Calculated properties

[GW (G0W0 from PBE)] zinc-blende CdS (F-43m), +2.4% uniaxial strain along [111]: calculated smallest direct gap = 1.845 eV [lab value: unstrained CdS (sphalerite, F-43m): band gap 2.4 eV]
[PBEsol] O3-NaRhO2 (R-3m) (remark: doubtful): hole mass (harmonic mean over directions) = 8.783 m_e
[PBEsol] MoPt (No. 51), biaxially strained by +2.25% in the (010) plane: lattice constant a = 4.554 Å, lattice constant b = 2.689 Å, lattice constant c = 5.023 Å, density = 15.71 g/cm³, mean distance to the nearest neighbour = 2.689 Å, shortest distance from Pt to its first shell of neighbours = 2.689 Å [lab value: MoPt (Pmma): a = 4.475, b = 2.729, c = 4.914 Å (on the paper's own axes); unstrained MoPt (phase not stated): density 15.7 g/cm³ (approximate)]
[LAK] ScAlN2 (P3m1), -4.5% biaxial strain in the (0001) plane: volume = 12.0 Å³ per atom